Calculated properties

Formula, Symmetry, System, Method, Remark, Result, experimental value
C5H4N2O3S2, P-1, at 2 GPa, LDA, -, calculated smallest direct gap 2.203 eV, -
K2Pd2CoS4, Fmmm, spins alternating (100) planes, HSE06, -, largest spin moment on one atom 1.066 μB, -
Cd₆MgS₇, R3m, "biaxial ε∥ = -0.75%, (0001) plane", PBEsol, -, "hole mass (harmonic mean over directions) 0.392 m_e; energy relative to the unstrained cell 1.010 meV/atom; mean in-plane stress, positive in tension -0.735 GPa", -
Re₂MoB₄, Immm, -, r2SCAN, -, volume 9.5 Å³/atom, -
Ti5Al2C3, R-3m, -2% biaxial strain in the (11-20) plane, PBEsol, -, "density of states within about 0.2 eV of the Fermi level 0.328 states/eV per atom; energy relative to the unstrained cell 12.05 meV/atom; mean in-plane stress, positive in tension -7.723 GPa", -
TiRu₂VN₄, P3m1, -, PBEsol, -, density of states within about 0.2 eV of the Fermi level 0.446 states/eV per atom, -
Zn₄GeTeSe₄, I4/m, -, HSE06, doubtful: it includes the strain energy of another functional's geometry, formation energy -0.41 eV/atom, -
Mg₃BN₃, P4/mmm, -, PBEsol, doubtful: the gap is so narrow that the bands may be inverted, hole mass (harmonic mean over directions) 0.752 m_e, -
ZrYSbO₆, P312, -, PBEsol+SOC, -, electron effective mass 0.50 m_e, -
NiRu₂Ti, P4/mmm, -, PBEsol, -, density of states within about 0.2 eV of the Fermi level 0.966 states/eV per atom; mean Fermi velocity 4.010 10⁵ m/s; shear modulus (Hill average) 114.2 GPa; Young's modulus (Hill average) 298.2 GPa; elastic constant C11 370.8 GPa; elastic constant C12 187.7 GPa, -
PbNiTeO₆, P312, -, HSE06, -, calculated band gap 1.19 eV, -
C₃₂H₃₄N₂O₂Se₂, P-1, -, r2SCANh, -, calculated smallest direct gap 1.458 eV, -
ordered Si₀.₅Ge₀.₅, P-6m2, "biaxial ε∥ = -0.75%, (10-10) plane", GFN1-xTB (tight binding), without LO-TO splitting, highest zone-center phonon 382 cm-1, "Si0.5Ge0.5 (diamond-type random alloy, Fd-3m): highest zone-centre phonon = 490 cm⁻¹ (film, 300 K, Raman scattering)"
Ne, Fm-3m, -, HSE06+D3, -, calculated smallest direct gap 14.71 eV; shear modulus (Hill average) 2.29 GPa; Young's modulus (Hill average) 5.95 GPa; elastic constant C11 6.92 GPa; elastic constant C12 4.02 GPa; elastic constant C44 3.10 GPa, "Ne (Fm-3m): band gap = 21.58 eV (at an unstated temperature, by optical transmission, on a film)"
SnPdNiY₂, Imm2, -, PET-OMat-S (machine-learned potential), -, shear modulus (Hill average) 27.39 GPa; Young's modulus (Hill average) 74.49 GPa; Poisson's ratio (Hill average) 0.360; longitudinal speed of sound in a polycrystal 4.154 km/s; transverse speed of sound in a polycrystal 1.945 km/s; elastic Debye temperature 235.6 K, -
PdPt₂Fe, Pmmm, -, r2SCAN, -, density of states within about 0.2 eV of the Fermi level 0.664 states/eV per atom; mean Fermi velocity 4.625 10⁵ m/s; spin polarisation near the Fermi level -25.64 %; shear modulus (Hill average) 67.75 GPa; Young's modulus (Hill average) 184.5 GPa; largest spin moment on one atom 3.459 μB, -